Simulation summary

We ran DFT-LDA on orthorhombic TiNbMoGa (space group #35) and found that its average DOS within approximately ±0.4 eV of the Fermi level is 0.547 states/eV per atom.
When TaGeSb (space group P4/nmm) is calculated with DFT (PBEsol) (remark: doubtful), the bulk resistivity × MFP, c direction is 43.73 10⁻¹⁶ Ω m².
We ran r2SCAN meta-GGA on monoclinic MgAgAl<sub>4</sub> (space group #12) (+1.6% biaxial strain in the (001) plane) (remark: doubtful) and found that its strain energy per atom is 2.654 meV/atom.
When D022 NbPd<sub>3</sub> (space group #139) (-1.5% biaxial strain in the (110) plane) is calculated with HSE06 hybrid DFT, the calculated energy band gap is 0.00 eV.
We ran HSE06 hybrid DFT on trigonal Ga<sub>3</sub>PBi<sub>2</sub> (space group #156) and found that its calculated energy band gap is 0.00 eV.
When monoclinic K<sub>2</sub>LiAgThO<sub>4</sub> (space group #8) is calculated with DFT (PBEsol), the θ<sub>D</sub> from elastic constants is 230.7 K.
We ran DFT (PBEsol) on cubic Pd<sub>4</sub>In<sub>3</sub>GaSn<sub>4</sub> (space group #215) and found that its bulk modulus K is 93 GPa.
When trigonal BaCaAu<sub>2</sub>P<sub>2</sub> (space group #164) is calculated with r2SCAN meta-GGA, the formation energy is -1.03 eV per atom.
When GaP (space group P42/mnm) is calculated with r2SCAN meta-GGA, the formation energy is -0.43 eV per atom. As measured, GaP (zincblende, F-43m) has a formation enthalpy of -102.5 kJ/mol (300 K).
When NbAs (space group I41md) (+3.6% shear strain between [100] and [001]) is calculated with DFT (PBEsol) (remark: without LO-TO splitting), the highest-frequency Γ mode without LO–TO splitting is 279 1/cm. Experiment gives NbAs (I41md) a highest zone-centre phonon of 268 cm⁻¹ (at room temperature, by Raman spectroscopy, on a single crystal).
We ran PET-OMAD-S (machine-learned potential) on orthorhombic TaMo<sub>5</sub> (space group #65) (+2% biaxial strain in the (001) plane) (remark: without LO-TO splitting) and found that its highest-frequency Γ mode without LO–TO splitting is 248 1/cm.
We ran rVV10 on Zn2SiGeSe6 (space group R3) (-0.75% uniaxial strain along [0001]) (remark: without LO-TO splitting) and found that its highest-frequency Γ mode without LO–TO splitting is 320 1/cm.